Calculated properties

We ran LAK on CrO4Sr [Pnma, orthorhombic] (remark: doubtful) and found that its m_h* (harmonic average over directions) is 2.375 m0.
We ran LDA on CrCs2H6Li [P-3m1, trigonal] (fixed Rb2LiCrH6 cell) and found that its largest on-site spin moment is 2.810 Bohr magnetons.
When Ag2CdSSiTe3 [Cm, monoclinic] is calculated with r2SCAN, the density is 5.534 g/cm^3, the nearest-neighbor distance averaged over all atoms is 2.457 Å, the a is 8.575 Å, the b lattice parameter is 8.754 Å, the cell parameter along the c axis is 7.440 Å and the β (conventional cell) is 124.0 deg.
We ran r2SCAN on HLuO [F-43m, cubic] and found that its heat of formation is -2.49 eV atom⁻¹.
When rock-salt PbS is calculated with PET-MAD-S 1.6 (machine-learned potential), the volume is 26.8 Å³/atom. In experiments on it, the volume is 25.91 Å³/atom (150 K, diffraction).
When Zr5Se6Te4 [P-3m1] (+1% biaxial strain in the (0001) plane) is calculated with LDA, the density of electronic states g(E) within roughly 0.4 eV on either side of the Fermi level is 0.290 states/eV per atom.
When PdCu2Li2 [R-3m] is calculated with HSE03, the calculated VBM–CBM gap is 0.00 eV.
We ran HSE06 on Ba4Bi3LiO12 [Im-3m, cubic] (uniaxial strain ε = +1% along [111]) and found that its calculated min. direct gap is 2.041 eV, its total energy per atom referenced to zero strain is 0.662 meV atom⁻¹ and its uniaxial stress (tension positive) is 1.488 GPa.